PET-MAD-S 1.6 (machine-learned potential) gives TaV2C3 [Immm] a mean atomic volume of 9.7 Å³ per atom.
GGA-PBEsol gives monoclinic Pt-Au compound PtAu3 [#12] a mean atomic volume of 16.4 Å³ per atom.
PET-OMAD-S (machine-learned potential) predicts that orthorhombic Ga1 In4 P1 Sb4 [#44] has a mean atomic volume of 31.2 Å³ per atom.
GGA-PBEsol predicts that monoclinic Al1 As2 B3 P2 [#8] has a mean atomic volume of 14.6 Å³ per atom.
GGA-PBEsol gives orthorhombic Ge1 Hf1 Si1 [#22] a mean atomic volume of 16.5 Å³ per atom.
SevenNet-0 (machine-learned potential) predicts that cubic O1 Se1 Zr1 [#198] has a mean atomic volume of 17.1 Å³ per atom.
Experiment gives AgGaS2 (I-42d) a volume of 21.30 Å³/atom (diffraction). r²SCAN predicts that chalcopyrite AgGaS2 [I-42d] has a mean atomic volume of 21.5 Å³ per atom.
LDA predicts that orthorhombic magnesium zinc oxide (MgZn3O4) [#38] has a mean atomic volume of 12.0 Å³ per atom.
GGA-PBE gives hexagonal Li2 O1 S1 [#186] a mean atomic volume of 12.7 Å³ per atom.
r2SCAN+D3(BJ) gives B2 LiMg a mean atomic volume of 19.6 Å³ per atom.
r²SCAN predicts that monoclinic O4 Si1 Sn1 [#7] has a mean atomic volume of 16.5 Å³ per atom.
Measurements on CsI (Pm-3m) find a volume of 47.62 Å³/atom (diffraction). GGA-PBEsol gives CsI [Fm-3m] a mean atomic volume of 55.8 Å³ per atom.
r²SCAN gives orthorhombic Ge1 Ni3 Ru1 Si1 [#31] a mean atomic volume of 11.8 Å³ per atom.
GGA-PBEsol predicts that cubic Li-Cu compound Li3Cu [#221] has a mean atomic volume of 14.7 Å³ per atom.
RPBE gives orthorhombic calcium copper oxide (Ca2Cu3O5) [#71] a mean atomic volume of 12.1 Å³ per atom.
GGA-PBEsol predicts that orthorhombic hafnium titanium silicide (HfTiSi2) [#26] has a mean atomic volume of 15.7 Å³ per atom.
PET-OMat-S (machine-learned potential) gives Cd2ZnSeTe2 [P3m1] a mean atomic volume of 31.9 Å³ per atom.
In the lab, TiC (Fm-3m) shows a volume of 10.13 Å³/atom (diffraction). GGA-PBE gives cubic TiC a mean atomic volume of 10.2 Å³ per atom.
MACE-MPA-0 (machine-learned potential) gives rhombohedral Zr-Ir-Au-Sn compound Zr2IrAuSn2 [#160] a mean atomic volume of 22.4 Å³ per atom.
GGA-PBEsol predicts that rhombohedral As1 Fe2 Ni2 P1 [#166] has a mean atomic volume of 12.1 Å³ per atom.
PET-MAD-S 1.6 (machine-learned potential) predicts that ZrSnH3 [Cmcm] has a mean atomic volume of 12.0 Å³ per atom.
PET-OMAD-S (machine-learned potential) gives trigonal Hf-Nb compound HfNb2 [#164] a mean atomic volume of 18.7 Å³ per atom.
PET-OMat-S+D3(BJ) (machine-learned potential) gives tetragonal Al2 Bi1 Sb1 [#122] a mean atomic volume of 30.6 Å³ per atom.
PET-OMat-S (machine-learned potential) predicts that Mg3RuC4 [Immm] has a mean atomic volume of 11.2 Å³ per atom.
When Ta2Ni (I4/mcm) is measured, the volume is 15.55 Å³/atom (diffraction). EAM (force field) gives CuAl2-type Ta2Ni a mean atomic volume of 15.4 Å³ per atom.
GGA-PBE predicts that orthorhombic molybdenum tungsten iron germanide (Mo2WFe3Ge2) [#25] has a mean atomic volume of 13.9 Å³ per atom.
Experiment gives FeSiO3 (Pbca) a volume of 10.94 Å³/atom (297 K, diffraction). GGA-PBE predicts that C2/c FeSiO3 clinopyroxene has a mean atomic volume of 11.5 Å³ per atom.
r²SCAN gives BaCaZr2O6 [P4/mmm] a mean atomic volume of 14.4 Å³ per atom.
Experimentally, Fe (Im-3m) has a volume of 11.64 Å³/atom (10 K, diffraction). EAM (force field) gives bcc Fe a mean atomic volume of 11.8 Å³ per atom.
r²SCAN gives tetragonal lithium magnesium zirconium oxide (Li2MgZrO4) [#119] a mean atomic volume of 9.9 Å³ per atom.
PET-OMAD-S+D3(BJ) (machine-learned potential) gives Hf2S3Se [Cm] a mean atomic volume of 20.9 Å³ per atom.
PET-MAD-S 1.6+D3(BJ) (machine-learned potential) predicts that cubic Rb8 S1 Se3 [#221] has a mean atomic volume of 41.1 Å³ per atom.